DFT results

DFT-PBEsol run on CeCu2Ge2 (I4/mmm, #139) finished: volume = 16.9 Å³ per atom
DFT-PBEsol run on YGa2AlN4 (Pm, #6) finished: volume = 12.6 Å³ per atom
DFT (LDA) run on In2AlGaSe2Te2 (Pm, #6) finished: volume = 28.8 Å³ per atom
DFT-PBEsol run on ZnCdTe2 (P-4m2) finished: volume = 31.1 Å³ per atom
DFT-r2SCAN run on Hf5ZrCN5 (Cm, #8) finished: volume = 11.7 Å³ per atom
r2SCAN+SOC run on Cs2PtF6 (Fm-3m, #225) finished: volume = 20.5 Å³ per atom
DFT-PBEsol run on GaAl3Sb3As (Pm, #6) finished: volume = 27.5 Å³ per atom
rev-vdW-DF2 run on W2MoS4Se2 (Cm, #8) finished: volume = 18.8 Å³ per atom
MACE-MPA-0 (machine-learned potential) run on Mg3Cd2ZnO6 (C2/m, #12) finished: volume = 11.1 Å³ per atom
PET-MAD-S 1.6 (machine-learned potential) run on Cs3KCl4 (Pm-3m, #221) finished: volume = 40.5 Å³ per atom
PET-MAD-S 1.6 (machine-learned potential) run on BiPd (P63/mmc, #194) finished: volume = 22.6 Å³ per atom; vs observed: volume = 22.04 Å³/atom (diffraction)
MACE-MPA-0 (machine-learned potential) run on Ni2GeSi (Pmc21, #26) finished: volume = 12.9 Å³ per atom
PBE+D3(BJ) run on NbSe2 (P63/mmc, #194) finished: volume = 20.5 Å³ per atom; vs observed: volume = 21.44 Å³/atom (diffraction)
DFT-r2SCAN run on SrCaPb2Ti4O12 (I4/mmm) finished: volume = 11.9 Å³ per atom
PBE+D3(BJ) run on WMoS3Se (Cm, #8) finished: volume = 18.0 Å³ per atom
rigid-ion Morse (force field) run on alpha-quartz GeO2 (P3221, #154) finished: volume = 16.6 Å³ per atom; vs observed: volume = 13.54 Å³/atom (298 K, diffraction)